## Y$_4$Sc$_3$InN$_8$ (Imm2, orthorhombic)
B3LYP results
calculated largest energy gap near the Fermi level: 1.808 eV
calculated ε(lowest unoccupied) − ε(highest occupied): 1.808 eV

## NiAu$_2$, film with its surfaces parallel to the (001) planes, about 13 Å thick, with Ag for the outermost Au
LDA results
electronic DOS in a window of about ±0.2 eV centered on the Fermi energy: 0.876 states/eV per atom
electron spin polarization in an energy window around E$_F$: -26.01 %
maximum local spin moment: 0.187 Bohr magnetons

## LiZnCl$_3$ (Cmc2$_1$, orthorhombic), freestanding sheet, 2 layers
r2SCAN+D3(BJ) results
E$_{vac}$ − E$_{CBM}$: 2.92 eV

## MgZn$_3$S$_3$Te (Pm, monoclinic)
PET-OMat-S (machine-learned potential) results
bulk modulus B$_0$: 57 GPa

## Ti2Ni-type Hf$_2$Rh, zirconium replacing hafnium (6-fold site), 1 in 16
HSE06 results
electronic DOS in a window of about ±0.4 eV centered on the Fermi energy: 0.633 states/eV per atom

## LuBiO$_2$ (11-20) surface (R-3m, rhombohedral), 6.8 Å film
r2SCAN results
average nearest-neighbour interatomic distance: 2.173 Å
distance between the top and bottom atomic planes of the slab: 4.856 Å
shortest interatomic contact: 2.089 Å

## VNb4O12 (P1), Mo substituting for Nb (site 2 of 4), 1 in 8
HSE06 results
a-axis length: 5.107 Å
unit-cell parameter b: 5.558 Å
lattice parameter c: 7.640 Å
average distance from the dopant site to its 6 nearest neighbors: 1.950 Å
volume change per atom: 0.621 %

## Ca$_6$TiO$_8$ (Fm-3m, cubic), nitrogen replacing oxygen (5-fold site), 6.25% N
r2SCAN results
calculated largest energy gap near the Fermi level: 2.406 eV
calculated ε(lowest unoccupied) − ε(highest occupied): 0.638 eV

## lithium indium diselenide (LiInSe$_2$) (I4$_1$/amd, tetragonal), chlorine replacing selenium, 1 in 16
HSE06 results
calculated largest energy gap near the Fermi level: 0.774 eV
calculated ε(lowest unoccupied) − ε(highest occupied): 0.000 eV
lab value: undoped LiInSe2 (Pna21): band gap = 2.8 eV (295 K, optical absorption)

## WMn$_2$Si (Fm-3m, cubic), niobium replacing tungsten, 1 in 8
PBEsol results
electronic DOS in a window of about ±0.4 eV centered on the Fermi energy: 0.583 states/eV per atom

## copper molybdate-III, lithium replacing molybdenum, 1 in 4
vdW-DF2 results
remark: not the ground state; doubtful: the moment doesn't fit the electron count, so bands are partly filled on this k-mesh
cell spin magnetic moment: 1.808 Bohr magnetons
maximum local spin moment: 0.758 Bohr magnetons

## YRuSi (P4/nmm), (100) surface, 14.6 Å film
HSE06 results
electron work function: 3.71 eV

## PbCdHg$_2$Se$_4$ (I-42m, tetragonal)
MACE-MPA-0 (machine-learned potential) results
enthalpy of formation: -0.34 eV atom⁻¹

## La$_2$Ir$_3$Ga (R-3m, rhombohedral), nickel replacing iridium, 1 in 12
HSE06 results
electronic DOS in a window of about ±0.4 eV centered on the Fermi energy: 0.392 states/eV per atom

## ordered HgSe$_{0.5}$Te$_{0.5}$ (I-42d, tetragonal)
r2SCAN results
a-axis length: 6.387 Å
lattice parameter c: 12.76 Å
ρ: 7.757 g/cc
average nearest-neighbour interatomic distance: 2.732 Å
shortest interatomic contact: 2.697 Å

## Zr$_2$AuAg (1 1 0) surface (P4mm, tetragonal), 9.8 Å film
BEEF-vdW results
electron work function: 4.31 eV

## ordered Bi$_4$Se$_{0.5}$S$_{2.5}$ (C2/m, monoclinic)
rev-vdW-DF2 results
ρ: 7.890 g/cc
average nearest-neighbour interatomic distance: 2.895 Å
a-axis length: 26.29 Å
unit-cell parameter b: 4.225 Å
lattice parameter c: 7.272 Å
lattice angle β of the conventional cell: 95.07 deg

## Ta$_7$Mo$_5$ (Cmmm, orthorhombic), scandium replacing tantalum (next to 8 Ta), 1 in 14
r2SCAN results
electronic DOS in a window of about ±0.4 eV centered on the Fermi energy: 0.827 states/eV per atom

## MgNi$_4$Ag$_4$ (I4/mmm, tetragonal)
EAM (force field) results
bulk modulus B$_0$: 112 GPa

## selenium dioxide (SeO$_2$) (P2$_1$2$_1$2$_1$, orthorhombic), nitrogen replacing oxygen (1-fold site), 1 in 16
BEEF-vdW results
cell spin magnetic moment: 1 Bohr magnetons
maximum local spin moment: 0.569 Bohr magnetons

## tin dioxide (SnO$_2$) (P4$_2$/nmc, tetragonal)
MACE-MPA-0 (machine-learned potential) results
average volume per atom: 11.8 Å3/atom
lab value: SnO2 (P42/mnm): volume = 11.91 Å³/atom (diffraction)

## Fe$_2$GeO$_5$ (Cmcm, orthorhombic)
HSE12 results
maximum local spin moment: 4.161 Bohr magnetons

## CaCu$_2$Al$_2$ (1 0 0) surface (I4/mmm, tetragonal), 6.2 Å film
SevenNet-0 (machine-learned potential) results
surface energy per unit area: 0.94 J m⁻²

## LaAg2Zn2 (I4/mmm)
HSE06 results
electronic DOS in a window of about ±0.2 eV centered on the Fermi energy: 0.594 states/eV per atom

## Fe$_6$SiGe$_2$ (10-10) surface (P-62m, hexagonal), 5.6 Å film
HSE06 results
calculated bandgap: 0.00 eV

## YScO4 (Cm), Dy substituting for Y, 1 in 4
r2SCAN results
calculated ε(lowest unoccupied) − ε(highest occupied): 1.434 eV

## Pb$_2$SnSeTe$_2$ (P3m1, trigonal)
MS0 results
remark: doubtful: it includes the strain energy of another functional's geometry
enthalpy of formation: -0.36 eV atom⁻¹

## niobium pentoxide (Nb$_2$O$_5$) (P2$_1$/m, monoclinic)
MS1 results
remark: doubtful
electron effective mass m*: 1.03 m0
lab value: Nb2O5 (phase not stated): electron mass = 3 m_e (density-of-states)

## Ga$_3$Al$_2$AsP$_3$Sb (C2, monoclinic)
r2SCAN results
average volume per atom: 22.4 Å3/atom

## SrIrIn$_2$, film with its surfaces parallel to the (001) planes, about 8 Å thick, with Al for the outermost In
rMS-RPBEl results
remark: doubtful
electron work function: 3.60 eV

## Ag7In3 (C2/m), (100) surface, 14.6 Å film
HSE06 results
calculated bandgap: 0.00 eV

## CrMnAl$_2$ (P4mm, tetragonal)
PBEsol results
elastic modulus C$_{13}$: 123.1 GPa
elastic modulus C$_{33}$: 214.3 GPa
elastic modulus C$_{44}$: 179.0 GPa
ν$_{VRH}$: 0.206
polycrystalline P-wave velocity: 7.918 km s⁻¹
polycrystalline shear wave velocity: 4.817 km s⁻¹